DFT results

When RbCdInBr₆ [P312] is calculated with HSE06, the formation energy is -1.26 eV per atom.

We ran PBEsol on TiCrRu5Ir [Amm2] (at 4 GPa) and found that its volume is 13.3 Å³ per atom.

When Sn3Si2Ge2C3 [Cm] is calculated with MACE-MPA-0 (machine-learned potential), the volume is 17.5 Å³ per atom.

When Co₂FeGa [P4/mmm] is calculated with PBEsol, the net magnetic moment is 1.22 μB per atom. Experiment gives Co2FeGa (Fm-3m) a saturation moment per atom of 1.292 μB.

We ran LDA (VWN) on ZrTe2 [Fd-3m] (on the lattice of TiTe2) and found that its density of states within about 0.4 eV of the Fermi level is 0.327 states/eV per atom.

We ran PBEsol on BaLiCuSi [R3m] and found that its lowest optical phonon at the zone centre (negative if imaginary) is 75.47 cm⁻¹, its resistivity from phonons at 300 K (in the basal plane) is 29.49 μΩ cm, its resistivity from phonons at 300 K (along c) is 92.86 μΩ cm, its electron-phonon coupling constant λ is 0.403 and its electrons' mean free path at 300 K is 6.635 nm.

We ran HSE06 on Mo₃WN₂ [Pmm2] ([001] axis strained uniaxially by +2%) (remark: without LO-TO splitting) and found that its highest zone-center phonon frequency is 598 cm⁻¹.

We ran r2SCAN+D3(BJ) on AgGaSSe [R3m] and found that its volume is 23.6 Å³ per atom.

We ran PET-OMat-S (machine-learned potential) on YSc₃In₂N₆ [P3m1] and found that its elastic constant C44 is 98.82 GPa, its Poisson's ratio (Hill average) is 0.238, its longitudinal speed of sound in a polycrystal is 7.409 km/s, its transverse speed of sound in a polycrystal is 4.345 km/s and its elastic Debye temperature is 617.2 K.

We ran PBEsol on NbZn2Si [P4/mmm] and found that its elastic Debye temperature is 406.7 K.

We ran N12 on Mg₂CdZn₃Se₆ [P3m1] and found that its volume is 19.6 Å³ per atom.

When orthorhombic SiS₂ ([010] axis strained uniaxially by -0.75%) is calculated with PBEsol on HSE06 bands + SOC, the electron mobility at 300 K (mean over directions) is 80.27 cm²/(V s), the electron mobility at 300 K (along the stress) is 80.19 cm²/(V s), the electron mobility at 300 K (across the stress, on average) is 80.31 cm²/(V s), the hole mobility at 300 K (mean over directions) is 27.29 cm²/(V s), the hole mobility at 300 K (along the stress) is 9.361 cm²/(V s) and the hole mobility at 300 K (across the stress, on average) is 36.26 cm²/(V s).

We ran PBEsol on Ta₃W₆NbCo₂ [Immm] and found that its formation energy is 0.05 eV per atom.

We ran PBEsol on Rb₅NaC₂O₆F₂ [Pm] and found that its formation energy is -1.98 eV per atom.

When SrAu₂MgGe [Imm2] is calculated with r2SCAN+SOC, the formation energy is -0.62 eV per atom.

We ran AM05 on Ge₄S₂SeTe [C2/m] (remark: doubtful: the gap is so narrow that the bands may be crossed or inverted) and found that its calculated band gap is 0.04 eV.

When V3Al4 [Immm] is calculated with MS-PBEl, the volume is 14.6 Å³ per atom.

When PbGe₂SSeTe [I4mm] is calculated with GAM, the mean electron effective mass is 0.48 electron masses.

When Rb₃GaF₆ [P1̄] is calculated with r²SCAN, the static dielectric constant is 6.5.

When L12 VIr₃ is calculated with RPA@r2SCAN, the energy relative to the P63/mmc structure is 19.05 meV/atom.

When BaSi₄O₉ [C2] is calculated with WC (remark: doubtful: it includes the strain energy of another functional's geometry), the formation energy is -2.83 eV per atom.

When Zr2AuAg [P4/mmm] is calculated with PBEsol, the elastic Debye temperature is 232.0 K.

We ran PBEsol on HSE06 bands + SOC on Sc₂CS [R3m] ((0001) in-plane biaxial strain of -1%) and found that its electron mobility at 300 K (normal to the strained plane) is 237.4 cm²/(V s).

When InO [I4/mmm] is calculated with BEEF-vdW, the formation energy is -1.36 eV per atom.